Calculated properties

WC run on tetragonal perovskite O3PbTi, +1.5% uniaxial strain along [110] finished: calculated smallest valence-to-conduction band gap at the same k-point = 2.812 eV
HSE03 run on GeO8SiZr2 in Imm2, #44 finished: calculated smallest valence-to-conduction band gap at the same k-point = 3.859 eV
optB88-vdW run on HfNCl in R-3m finished: calculated smallest valence-to-conduction band gap at the same k-point = 2.604 eV; vs lab value: smallest direct gap 4.0 eV (powder, optical spectroscopy)
AM05 run on Ba2ZrSnO6 in P4/mmm finished: calculated smallest valence-to-conduction band gap at the same k-point = 2.610 eV; vs lab value: BaZr0.5Sn0.5O3 (alloy, Pm-3m): band gap 4.2 eV (UV-vis diffuse reflectance at room temperature)
r²SCAN0 run on Cl6Cs2LaLi in P4/mmm, #123, -1% biaxial strain in the (001) plane finished: calculated smallest valence-to-conduction band gap at the same k-point = 5.986 eV
HSE06 run on NbRhS4, nanosheet finished: calculated smallest valence-to-conduction band gap at the same k-point = 0.901 eV
HSE06@PBE run on cubic BaCl2 in Fm-3m, #225, +1.5% uniaxial strain along [001] finished: calculated smallest valence-to-conduction band gap at the same k-point = 6.825 eV
HSE06@PBE run on Al5As6Ga in P3m1, #156, on the lattice of GaAl5P6 finished: calculated smallest valence-to-conduction band gap at the same k-point = 2.748 eV
HSEsol run on InSb2ScSe6, nanosheet finished: calculated smallest valence-to-conduction band gap at the same k-point = 1.626 eV
PBE run on N2RuZr in R-3m, #166, +2% biaxial strain in the (0001) plane finished: calculated smallest valence-to-conduction band gap at the same k-point = 0.795 eV
PBEsol run on zinc-blende HfC in F-43m, +2.4% uniaxial strain along [111] finished: calculated smallest valence-to-conduction band gap at the same k-point = 0.193 eV
PBE+D3(BJ) run on 4H-Se2Sn in P6_3mc, #186 finished: calculated smallest valence-to-conduction band gap at the same k-point = 0.521 eV; vs lab value: Se2Sn (CdI2 type, P-3m1): smallest direct gap 1.62 eV (single crystal, 300 K, forbidden direct transitions, optical absorption edge)
HSE06@PBE run on Bi2Se3 in Pnma, +2% biaxial strain in the (100) plane finished: calculated smallest valence-to-conduction band gap at the same k-point = 1.377 eV; vs lab value: unstrained Bi2Se3 (tetradymite, R-3m): band gap 0.27 eV (298 K)
PBE0 run on AlNbO4 in Pbcn, #60, +2.4% biaxial strain in the (001) plane finished: calculated smallest valence-to-conduction band gap at the same k-point = 5.098 eV
GW (G0W0@PBEsol) run on cubic BaZrO3 in Pm-3m, +0.75% biaxial strain in the (001) plane finished: calculated smallest valence-to-conduction band gap at the same k-point = 4.948 eV; vs lab value: unstrained BaZrO3 (cubic perovskite, Pm-3m): smallest direct gap 4.89 eV (UV-visible transmittance)
HSE06 run on Pb6S3SeTe2 in C2/m, #12 finished: calculated smallest valence-to-conduction band gap at the same k-point = 1.000 eV